Calculated properties

When β-cristobalite SiO2 (space group I-42d, #122) (+0.75% (001) biaxial strain) is calculated with PET-OMAD-S (machine-learned potential), the volume is 15.4 Å³ per atom. Experimentally, unstrained SiO2 (P3221) has a volume of 12.56 Å³/atom (diffraction).

When Zr2HfCN2 (space group P3m1, #156) is calculated with r2SCAN, the volume is 12.2 Å³ per atom.

We ran MACE-MPA-0 (machine-learned potential) on alpha-Sn (space group Fd-3m) (+1.5% biaxial strain in the (001) plane) and found that its volume is 36.2 Å³ per atom. Experiment gives unstrained Sn (Fd-3m) a volume of 34.19 Å³/atom (diffraction).

When InBNP (space group R3m) is calculated with PBEsol, the volume is 13.7 Å³ per atom.